DFT results

- tetragonal CuNd₂O₄ in I4/mmm: PBEsol+DMFT (remark: 4f levels left out) calculated band-gap energy 0.00 eV
- Pb2CoWO6 in C2/m: WC magnetization M 0.30 μ_B/atom
- Ba2TiTaO6 in Fm-3m: v2-sregTM calculated band-gap energy 0.00 eV
- NiCl₂, 2D sheet: LDA EA 5.67 eV
- rhombohedral Zn₂Be₂MgS₅ in R3m, (10-10) plane strained biaxially by -1%: GAM m_e* 0.31 m_e
- orthorhombic NiPdSrSi₅ in Imm2: r²SCAN calculated density 4.932 g/cm3, average nearest-neighbor distance 2.412 Å, a-axis length 4.288 Å, lattice constant b 6.535 Å, length of lattice vector c 9.447 Å, average distance from the Si site to its first coordination shell 2.615 Å
- rhombohedral SnCaC₂O₆ in R-3: LDA median photon energy hν for optical transitions 7.158 eV
- cubic Cu₇Hg in Fm-3m: MACE-MPA-0 (machine-learned potential) G_Hill 42.48 GPa, E_Hill 113.9 GPa, C11 147.0 GPa, C12 105.4 GPa, C44 68.30 GPa, polycrystalline Poisson's ratio ν (Hill average) 0.341
- rock-salt YS: r²SCAN DOS within ~0.2 eV of E_F 0.443 states/eV per atom, mean magnitude of the group velocity on the Fermi surface 8.946 10⁵ m/s, G_Hill 47.73 GPa, E_Hill 123.5 GPa, C11 241.0 GPa, C12 29.54 GPa [experiment: shear modulus = 48.9 GPa (from the elastic constants, on a single crystal), Young's modulus = 125.5 GPa (single crystal, isotropic average of ultrasonic single-crystal elastic constants), C11 = 250 GPa, C12 = 20 GPa]
- cubic AlCdPdHf in F-43m: SCAN DOS within ~0.2 eV of E_F 0.330 states/eV per atom, mean magnitude of the group velocity on the Fermi surface 7.085 10⁵ m/s
- MnAg7 in I4/mmm: PBEsol+DMFT largest persistent d-electron local moment in the paramagnet 3.854 μ_B, largest instantaneous d-shell magnetic moment 3.914 μ_B
- tetragonal Ni₂LaB₂C in I4/mmm: PBEsol+DMFT largest persistent d-electron local moment in the paramagnet 0.057 μ_B, largest instantaneous d-shell magnetic moment 1.024 μ_B, quasiparticle mass enhancement factor m*/m_b 1.174